First-principles data

CaIn2PbBr6 in R3, -3% uniaxial strain along [0001]; DFT (r2SCAN); length of lattice vector a: 8.101 angstrom; lattice parameter c: 19.26 angstrom; ρ: 4.353 g/cm3; average nearest-neighbor distance ⟨d$_{NN}$⟩: 2.987 angstrom; shortest center-to-vertex distance in the Pb coordination polyhedron: 3.017 angstrom; d$_{max}$ from Pb to its first coordination shell: 3.028 angstrom
cubic intermetallic Al$_2$RuCu in Fm$\bar{3}$m, no. 225; hybrid DFT (HSE06); volume: 13.1 Å³ per atom
trigonal intermetallic Zn$_3$LaAl$_8$ in P3m1, no. 156, using the Mg$_3$LaAl$_8$ cell parameters; hybrid DFT (HSE06); calculated band-gap energy: 0.00 eV
trigonal GaGeP in P3m1, no. 156, sheared by +1.5% between the [0001] and [11$\bar{2}$0] axes; PET-OMat-S (machine-learned potential); lowest zone-center optical phonon frequency (negative if imaginary): 60.25 1/cm
tetragonal intermetallic Ru$_5$RhAl$_6$ in P4/mmm, no. 123; PET-OMat-S (machine-learned potential); bulk modulus K: 194 GPa
monoclinic intermetallic AuAg$_4$Sn in C2/m, no. 12; PBEsol+SOC; calculated band-gap energy: 0.00 eV
trigonal intermetallic Cu$_2$Au$_7$ in P$\bar{3}$1m, no. 162; rSCAN; calculated band-gap energy: 0.00 eV
monoclinic gallium(III) sulfide, at p = 8 GPa; r²SCAN+D3(BJ)-ATM; lowest zone-center optical phonon frequency (negative if imaginary): 70.46 1/cm; mean clamped-ion dielectric constant: 6.169; direction-averaged n(0): 2.484 [expt.: Ga2S3 (γ, F-43m) at ambient pressure: electronic permittivity 5.8 (298 K, infrared reflectivity)]
rhombohedral intermetallic V$_4$Pt in R$\bar{3}$m, no. 166; r²SCAN+SOC; volume: 13.5 Å³ per atom
Mo4W5 in P-3m1; rMS-RPBEl; volume: 15.7 Å³ per atom
cubic RuSi (ruthenium monosilicide) in F$\bar{4}$3m, no. 216; DFT-PBEsol; calculated minimum direct band gap: 0.475 eV [expt.: RuSi (P213): band gap 0.31 eV (activated resistivity)]
triclinic Ga$_2$Al$_2$TeS$_3$Se$_2$ in P1, no. 1; DFT (r2SCAN) (remark: without LO-TO splitting); highest optical phonon frequency at Γ: 487 1/cm
cubic Au$_3$VSe$_4$ (gold vanadium selenide) in P$\bar{4}$3m, no. 215; DFT (r2SCAN); volume: 27.2 Å³ per atom
rhombohedral Li$_4$BaSb$_2$ (lithium barium antimonide) in R$\bar{3}$m, no. 166; DFT-PBEsol (remark: without LO-TO splitting); highest optical phonon frequency at Γ: 374 1/cm
CNb2 in P-3m1; DFT-PBEsol; DOS near E$_F$ (about ±0.4 eV): 0.523 states/eV per atom; max. Γ phonon freq. (computed cell): 648.9 1/cm
monoclinic Li$_2$MgTiSe$_4$ (lithium magnesium titanium selenide) in P2/m, no. 10, using the Li$_2$MgZrSe$_4$ cell parameters; DFT-PBEsol; lowest zone-center optical phonon frequency (negative if imaginary): -128.7 1/cm